Calculated properties

Calculations on ZrGeSb (P4/nmm, tetragonal) (uniaxial strain ε = -1% along [001]) with SevenNet-l3i5 (machine-learned potential) (remark: without LO-TO splitting) yield a top zone-centre optical mode of 175 cm^-1.
Calculations on LuCuGe (P6_3mc, hexagonal) with r2SCAN (remark: without LO-TO splitting) yield a top zone-centre optical mode of 225 cm^-1.
Calculations on orthorhombic SrCuO2 (under biaxial strain of -2% in the (010) plane) with PET-OMAD-S (machine-learned potential) (remark: without LO-TO splitting) yield a top zone-centre optical mode of 603 cm^-1. In the lab, unstrained SrCuO2 (Cmcm) shows a highest zone-centre phonon of 580 cm⁻¹ (single crystal, polarized far-infrared reflectivity fit).
With PBEsol, we obtain for In4N2PSb (P3m1, trigonal) (under biaxial strain of -1% in the (0001) plane) (remark: without LO-TO splitting) a top zone-centre optical mode of 491 cm^-1.
Calculations on ScZrSi2Sb2 (P4mm, tetragonal) with PBEsol (remark: without LO-TO splitting) yield a top zone-centre optical mode of 310 cm^-1.
With r2SCAN, we obtain for CoIn2Cu (P4/mmm, tetragonal) (remark: not the ground state; without LO-TO splitting) a top zone-centre optical mode of 182 cm^-1.
With PBEsol, we obtain for MgCd2ZnSO3 (Pm, monoclinic) (uniaxial strain ε = +1.6% along [010]) (remark: without LO-TO splitting) a top zone-centre optical mode of 515 cm^-1.
With MACE-MPA-0 (machine-learned potential), we obtain for SrZnSi (P6_3/mmc, hexagonal) (remark: without LO-TO splitting) a top zone-centre optical mode of 232 cm^-1.
Calculations on Si3Ge7 (R3m, rhombohedral) (under biaxial strain of -2% in the (0001) plane) with r2SCAN (remark: without LO-TO splitting) yield a top zone-centre optical mode of 499 cm^-1.
Calculations on Ba2TiPdO6 (Fm-3m) with BEEF-vdW (remark: without LO-TO splitting) yield a top zone-centre optical mode of 667 cm^-1.
With PBEsol, we obtain for Co4AlIn2Ge (Pmmm, orthorhombic) (under biaxial strain of +3% in the (001) plane) (remark: without LO-TO splitting) a top zone-centre optical mode of 282 cm^-1.
With LDA, we obtain for wurtzite GaAs (P63mc) (+6.75% shear strain between [0001] and [11-20]) (remark: without LO-TO splitting) a top zone-centre optical mode of 276 cm^-1. In experiments on GaAs (P63mc), the highest zone-centre phonon is 267 cm⁻¹ (nanostructure, Raman scattering at room temperature).